{"formula": "NbSbO4", "sg": "Pbcn, No. 60", "xc": "r2SCAN meta-GGA", "cell volume per atom [A^3/atom]": 13.9, "measured": "NbSbO4 (Pna21): volume 13.47 Å³/atom (diffraction)"}
{"formula": "Ga3PdMg2", "sg": "Cm, No. 8", "xc": "r2SCAN meta-GGA", "cell volume per atom [A^3/atom]": 17.6}
{"formula": "AlSc3O6", "sg": "R-3, No. 148", "xc": "HSE06 hybrid DFT", "cell volume per atom [A^3/atom]": 10.9}
{"formula": "HgCu2SiSeS3", "sg": "Pmn21, No. 31", "xc": "r²SCAN+rVV10", "cell volume per atom [A^3/atom]": 19.7}
{"formula": "Ti2CdMgO6", "sg": "R3, No. 146", "xc": "r2SCAN meta-GGA", "cell volume per atom [A^3/atom]": 11.0}
{"formula": "Li2MgPb", "sg": "Fm-3m", "xc": "r²SCAN+rVV10", "cell volume per atom [A^3/atom]": 19.1, "measured": "volume 19.49 Å³/atom (diffraction)"}
{"formula": "BiSnPd2", "sg": "Pmmn, No. 59", "xc": "r²SCAN+rVV10", "cell volume per atom [A^3/atom]": 21.0}
{"formula": "SrRb2Br4", "sg": "Pbam, No. 55", "xc": "r²SCAN+rVV10", "cell volume per atom [A^3/atom]": 38.4}